Computed values

monoclinic PtPdTeSe3 in Pc was studied in r2SCAN (remark: doubtful: it includes the strain energy of another functional's geometry), where its heat of formation equals -0.29 eV per atom.

O-site H in B3 ZnO (1 in 16) was studied in PBEsol (remark: doubtful), where its substitution energy E_sub equals 4.13 eV.

Within r2SCAN, InFeTa2O8 in Cm is found to have a magnetic moment per atom of 0.42 Bohr magnetons per atom.

Within HSE06+D3(BJ), Cd substituting for Ga (site 1 of 4) in In4Ga4SSe7 in Cm (1 in 8) is found to have a calculated largest energy gap near the Fermi level of 1.043 eV and a calculated occupied-unoccupied gap of 0.000 eV.

Within PBEsol, neutral antisite Nb on the Ta sublattice in trigonal TaNb2W3C3 in P3m1 (36-atom cell) is found to have an electronic density of states near the Fermi level (within about 0.4 eV) of 0.361 states/eV per atom.

Within PBEsol+D3(BJ), the (11-20) rhombohedral Mg3N2 surface in R-3c (10.8 Å film) (remark: doubtful: it includes the strain energy of another functional's geometry) is found to have a γ_surf of 2.13 J/m2.

tetragonal Y2Pt9Ag in P4/mmm was studied in HISS, where its electronic density of states near the Fermi level (within about 0.4 eV) equals 0.609 states/eV per atom.

the (100) α-Sr2VO4 surface (7.6 Å film) was studied in r2SCAN, where its calculated electronic band gap equals 0.00 eV. When Sr2VO4 (I4/mmm) is measured, the band gap is 0.2 eV (film, optical conductivity).

The (110) surface of Mn4Fe2PtNi3 in P4mm (4.0 Å film) was studied in HISS, where its workfunction equals 3.84 eV.

Ir-site Au in hexagonal V2Ru3Ir3 in P-6m2 (1 in 9) was studied in r2SCAN, where its electronic density of states near the Fermi level (within about 0.4 eV) equals 0.937 states/eV per atom.

Within PBEsol, orthorhombic Sc6Rh5Ge in Immm is found to have an incompressibility of 141 GPa.

Zn-site Ga in rhombohedral Ti2Pt3Zn2 in R-3m (1 in 8) was studied in PBEsol, where its substitution energy E_sub equals -0.11 eV.